crystal & space group & case & theory & volume [Å3/atom] & experiment \\
\hline
Sc2O3 & No. 148 & no spin & r²SCAN+rVV10 & 11.9 & Sc2O3 (Ia-3): volume 11.96 Å³/atom (diffraction) \\
Ca2Cu6P5 & I4/mmm & - & r²SCAN+rVV10 & 14.8 & - \\
Ag8Hg4CoGe3O16 & No. 5 & - & DFT (r2SCAN) & 15.1 & - \\
Ba2PdGa & No. 160 & - & r²SCAN+rVV10 & 38.1 & - \\